Computed values

## gray antimony (Sb), +2% biaxial strain in the (0001) plane
LDA results
remark: without LO-TO splitting
ω_max(Γ): 139 cm^-1
experimental value: unstrained Sb (R-3m): highest zone-centre phonon 150.8 cm⁻¹ (single crystal, 290 K, femtosecond pump-probe reflectivity)

## Hf4Se7Te in Pm, +2% biaxial strain in the (001) plane
PBE+D3(BJ) results
lattice parameter a: 6.577 Å
b: 3.807 Å
unit-cell parameter c: 12.27 Å
mass density: 7.539 g/cc
average nearest-neighbor distance ⟨dNN⟩: 2.692 Å
shortest bond length from Se to its first coordination sphere: 2.658 Å

## W3ReS4Se4 in P3m1
PBE+D3(BJ) results
cell volume per atom: 18 Å³ per atom

## Li4ZrTiSi2O10 in P4mm, +1.2% biaxial strain in the (001) plane
PET-OMat-S (machine-learned potential) results
E_strained − E_unstrained: 1.795 meV per atom
mean in-plane stress σ∥ (positive = tensile): 2.197 GPa

## Li8GeO6 in P63cm, +0.5% uniaxial strain along [1-100]
GGA-PBEsol results
hole effective mass (harmonic mean over directions): 2.227 m_0
E_strained − E_unstrained: 0.084 meV per atom
tension-positive uniaxial stress: 0.609 GPa

## PtPb3P2 in P1
BLYP results
electronic density of states near the Fermi level (within about 0.4 eV): 0.368 states/eV per atom

## TiSTe in P63mc
PBE+D3(BJ) results
lowest zone-center optical phonon frequency (negative if imaginary): 21.05 cm^-1

## InAlAsSb in Pmm2, +2.4% uniaxial strain along [001]
MACE-MPA-0+D3(BJ) (machine-learned potential) results
remark: without LO-TO splitting
ω_max(Γ): 315 cm^-1

## NiCu3 in R-3m, +1% biaxial strain in the (0001) plane, other dimensions held
GGA-PBE results
electronic density of states near the Fermi level (within about 0.2 eV): 0.547 states/eV per atom
average band velocity magnitude at EF: 5.214 10⁵ m/s
E_strained − E_unstrained: 1.562 meV per atom

## Sr2ZrTiO6 in P4/mmm
rigid-ion Morse (force field) results
cell volume per atom: 13 Å³ per atom

## LiC in Immm, +4.5% biaxial strain in the (001) plane
PBE+D3(BJ) results
cell volume per atom: 12 Å³ per atom
experimental value: unstrained LiC (Immm): volume 11.99 Å³/atom (diffraction)

## TiVO4 in Pmc21, +2% biaxial strain in the (001) plane
GGA-PBE results
electronic density of states near the Fermi level (within about 0.4 eV): 0.218 states/eV per atom
near-EF spin polarization: 76.32 %
largest on-site spin moment: 1.015 Bohr magnetons
E_strained − E_unstrained: 6.573 meV per atom
mean in-plane stress σ∥ (positive = tensile): 3.467 GPa

## Nb2MoWS8, two-dimensional structure
GGA-PBE results
lattice parameter a: 6.550 Å
b: 11.36 Å
average nearest-neighbor distance ⟨dNN⟩: 2.430 Å
thickness between the outermost atoms: 3.136 Å

## Nb3WO8 in Cmmm
r²SCAN results
cell volume per atom: 12 Å³ per atom

## cubic ZrO2 in Fm-3m
PET-MAD-S 1.6 (machine-learned potential) results
incompressibility: 245 GPa
experimental value: ZrO2 (cubic, Fm-3m): bulk modulus 239 GPa (film, nanostructure, nanocrystalline, 5-10 nm grains, stabilizer-free, derived from indentation, nanoindentation)

## Sr2Pb2O3S in Fmm2, +1.6% biaxial strain in the (001) plane
HSE06@PBE results
theoretical band-gap energy: 1.1 eV